DFT results

According to DFT (PBEsol), BN (space group F4̄3m, No. 216) ((001) biaxial strain, ε∥ = +1%, ε⊥ = 0) has an E(ε) − E(0) of 3.403 meV atom⁻¹ and an average in-plane stress (σxx + σyy)/2 (tensile > 0) of 9.356 GPa. According to GW (G₀W₀@PBE), perovskite CaCsF₃ has a theoretical bandgap energy of 10.5 eV. At the PBE+SOC level, B2 AgSc shows a density of states N(E) averaged over approximately EF ± 0.2 eV of 0.838 states/eV per atom and an average vF of 4.378 10⁵ m/s. According to HSE06@PBE, GaN₂Y (space group I4̄2d, No. 122) has a theoretical lowest direct band-gap energy E_dir of 3.726 eV. In experiments on CdSe (P63mc), the formation enthalpy is -32.6 kcal/mol (300 K). According to MACE-MPA-0 (machine-learned potential), cadmoselite (CdSe) has a ΔEf of -0.6 eV/atom. At the r2SCAN meta-GGA level, LiBaAs (space group P-6m2) shows a cell volume per atom of 27 A^3/atom. At the PET-OMAD-S (machine-learned potential) level, C₃HfZr₂ (space group I4/mmm, No. 139) shows an elastic stiffness coefficient c44 of 114.5 GPa, a polycrystalline Poisson's ratio ν (Hill average) of 0.236, a longitudinal sound velocity vl (polycrystalline) of 6.945 km s⁻¹, a speed of sound (shear waves, polycrystal) of 4.084 km s⁻¹ and a Debye temperature derived from elastic moduli of 579.7 K. At the DFT-LDA level, ordered In₀.₂₅Ga₀.₇₅Sb (space group P4̄m2, No. 115) shows a polycrystalline shear modulus in the Voigt-Reuss-Hill approximation of 27.97 GPa, a modulus of elasticity (Hill average) of 71.33 GPa, an elastic stiffness coefficient c11 of 93.51 GPa, an elastic stiffness coefficient c12 of 25.51 GPa, an elastic stiffness coefficient c13 of 39.63 GPa and an elastic stiffness coefficient c33 of 79.35 GPa. As measured, Ir (Fm-3m) has a product of resistivity and mean free path of 3.8 10⁻¹⁶ Ω m² (film, 295 K, by Fuchs' model, Fuchs-Sondheimer fit of resistivity against thickness). At the DFT (PBEsol) level, Ir shows a density of states N(E) averaged over approximately EF ± 0.2 eV of 0.888 states/eV per atom, an average vF of 8.101 10⁵ m/s, a direction-averaged ωp of 10.72 eV and a mean ρ0 × λ over crystal directions of 3.700 10⁻¹⁶ Ω m². At the DFT (PBE) level, Ga₃Pt₂ (space group P3̄m1, No. 164) (constrained to the Pt₂Al₃ lattice) shows a density of states N(E) averaged over approximately EF ± 0.2 eV of 0.228 states/eV per atom. At the PBE+D3(BJ) level, CdCl₂ (space group R3̄m, No. 166) (+0.8% [112̄0] uniaxial strain) shows an E(ε) − E(0) of 0.130 meV atom⁻¹ and a σ (uniaxial, tension positive) of 0.332 GPa. As measured, V (Im-3m) has a volume of 13.83 Å³/atom (diffraction). According to AM05, V (space group Im3̄m, No. 229) has a cell volume per atom of 13 A^3/atom.